Calculated properties

| Formula | Space group | System | Theory | Remark | Result | observed |
|---|---|---|---|---|---|---|
| La2Mn2CGa2 | C2/m | - | DFT-r2SCAN | - | calculated E_gap 0.00 eV | - |
| B1 GaP | - | - | DFT-HSE06 | - | mean density of states in a window of roughly ±0.2 eV centred on E_F 0.466 states/eV per atom; mean Fermi velocity ⟨v_F⟩ 8.664 10⁵ m/s | - |
| PdGe3 | Pmmn | - | DFT-PBEsol | doubtful | mean density of states in a window of roughly ±0.2 eV centred on E_F 0.380 states/eV per atom | - |
| SnInO3 | P-31m | -1.6% biaxial strain in the (0001) plane | DFT-r2SCAN | - | median energy of optical transitions 6.769 eV; strain energy 5.467 meV per atom; mean in-plane stress (negative in compression) -3.040 GPa | - |
| NiMn3 | Pm-3n | - | DFT-r2SCAN | - | calculated E_gap 0.00 eV | - |
| MnGaLi2Se4 | P2/m | no spin | AM05 | - | mean density of states in a window of roughly ±0.4 eV centred on E_F 0.823 states/eV per atom | - |
| TaSi5Ge6 | C222 | - | DFT-PBEsol | - | mean density of states in a window of roughly ±0.4 eV centred on E_F 0.327 states/eV per atom | - |
| CTe2 | P42/mnm | - | DFT-r2SCAN | doubtful: it includes the strain energy of another functional's geometry | heat of formation 1.09 eV atom⁻¹ | - |
| In2Al2BaO7 | P63/m | at 4.5 GPa | HSEsol | - | m_e* 0.37 m_0 | - |
| Ti2SnSSe5 | P3m1 | - | r2SCAN+rVV10 | - | volume 23.2 Å3/atom | - |
| Ga2B4As3Sb3 | P3m1 | - | DFT-r2SCAN | - | orientationally averaged effective hole mass (harmonic average) 0.186 m_0; modulus of rigidity (Hill average) 71.79 GPa; Young's modulus (Voigt–Reuss–Hill average) 171.7 GPa; elastic constant C11 195.6 GPa; elastic constant C12 43.36 GPa | - |
| Bi2SrO4 | C2/m | - | DFT-r2SCAN | - | calculated E_gap 3.01 eV | - |
| Sn2TiSe3Te3 | Cm | - | SCAN | doubtful: it includes the strain energy of another functional's geometry | heat of formation -0.42 eV atom⁻¹ | - |
| Cu4Ag2Ni | R3m | at 10 GPa | PBEsol+DMFT | - | maximum long-time d-shell magnetic moment in the paramagnetic phase 0.251 μB; largest instantaneous d-shell magnetic moment 1.002 μB; quasi-particle mass in units of the bare band mass 1.560 | - |
| Pt2MnSc | P4/mmm | -3.6% biaxial strain in the (001) plane | DFT-PBEsol | - | mean density of states in a window of roughly ±0.2 eV centred on E_F 0.514 states/eV per atom; mean Fermi velocity ⟨v_F⟩ 4.147 10⁵ m/s; spin polarization near the Fermi level -62.18 %; maximum site-projected spin moment 3.431 μB; magnetocrystalline anisotropy energy density (positive for an easy axis) 6.020 MJ/m³; orbital part of the moment on the most strongly magnetic element 0.046 μB | - |
| SnO2 | Fd-3m | -2.4% uniaxial strain along [110] | rigid-ion Morse (force field) | - | volume 15.0 Å3/atom | unstrained SnO2 (P42/mnm): volume = 11.97 Å³/atom (diffraction) |
| C2H9N4O4As | Cc | - | RS-DDH | - | calculated lowest direct band-gap energy E_dir 8.382 eV | - |
| Tl2VF4 | I4/mmm | -3% biaxial strain in the (110) plane | DFT-PBEsol | - | net magnetic moment μ 0.40 μB per atom | - |
| Si4AsN3O2 | P1 | P1 order with 42% unlike pairs | DFT-HSE06 | - | ρ 3.285 g/cm3; average nearest-neighbor distance 1.727 Å; cell parameter a 5.705 Å; b 7.225 Å; lattice constant c 7.274 Å | - |
| SnGeS2Se2 | Cm | - | rev-vdW-DF2 | doubtful | m_e* 0.32 m_0 | - |
| Ge4TeF6 | R3 | - | rev-vdW-DF2 | - | volume 19.6 Å3/atom | - |
| Pd8Fe | I4/mmm | - | PBEsol+SOC | - | mean density of states in a window of roughly ±0.2 eV centred on E_F 1.064 states/eV per atom; maximum site-projected spin moment 3.282 μB; magnitude of the largest atomic orbital magnetic moment 0.056 μB | - |
| 4Hb-TaS2 | - | +0.5% biaxial strain in the (0001) plane | r2SCAN+rVV10 | - | mean density of states in a window of roughly ±0.4 eV centred on E_F 0.512 states/eV per atom | - |
| hcp Al | - | - | DFT-r2SCAN | - | elastic constant C13 60.15 GPa; elastic constant C33 142.3 GPa; elastic constant C44 20.32 GPa; Poisson's ratio ν_H in the Hill approximation 0.348; polycrystalline longitudinal elastic wave velocity v_l 6.805 km s⁻¹; transverse sound velocity v_t of the polycrystalline aggregate 3.283 km s⁻¹ | Al (Fm-3m): Poisson's ratio = 0.33 (>99.5% pure), longitudinal speed of sound = 6260 m/s (from measured elastic properties); Al (fcc, Fm-3m): transverse speed of sound = 3100 m/s (293 K) |